DFT results

Rb2MgIBr3 in Immm was studied in rSCAN (remark: doubtful: it includes the strain energy of another functional's geometry), where its energy of formation equals -1.85 eV/atom.
Ti3VC3 in Cmcm was studied in MACE-MPA-0 (machine-learned potential), where its shear modulus (Hill average) equals 149.0 GPa, its Young's modulus (Hill average) equals 367.1 GPa, its Poisson's ratio (Hill average) equals 0.232, its longitudinal speed of sound in a polycrystal equals 9.314 km/s, its transverse speed of sound in a polycrystal equals 5.504 km/s and its elastic Debye temperature equals 813.3 K.
Within GAM, Al4NP2As in Pm is found to have a volume of 18.3 Å³/atom.
HMnOI in Pmc2$_1$ (-3% biaxial strain in (010), no Poisson relaxation) was studied in PBEsol+DMFT, where its largest lasting moment of a d shell in the paramagnet equals 4.871 μB and its largest instantaneous moment of a d shell equals 4.884 μB.
CoNi$_2$Ga in P4/mmm was studied in DFT-LDA (remark: without LO-TO splitting), where its top optical phonon equals 296 cm-1.
Within DFT (PBEsol), MnFeCoNi in I-4m2 (at 6 GPa) is found to have a volume of 10.1 Å³/atom.
Al3GeN in Pm-3m (at 12 GPa) was studied in DFT (PBEsol), where its density of states within about 0.2 eV of the Fermi level equals 0.225 states/eV per atom.
PuZn$_2$ in Fd-3m was studied in r2SCAN meta-GGA, where its theoretical band gap equals 0.00 eV.
Pb2Mg2SSe3 in P4mm (at 4.5 GPa) was studied in DFT (PBEsol), where its volume equals 22.5 Å³/atom.
Within r2SCAN meta-GGA, MgTaRuIr in F-43m is found to have a longitudinal speed of sound in a polycrystal of 5.476 km/s, a transverse speed of sound in a polycrystal of 3.103 km/s and an elastic Debye temperature of 414.9 K.
Within DFT (PBEsol), C14 TaCo$_2$ (uniaxially strained by +4.5% along [11-20]) is found to have a volume of 12.4 Å³/atom. Measurements on unstrained TaCo2 (Fd-3m) find a volume of 12.59 Å³/atom (diffraction).
Within r²SCAN+D3(BJ), TaWV$_2$Se$_8$ in Imm2 (nonmagnetic calculation) is found to have a volume of 20.4 Å³/atom.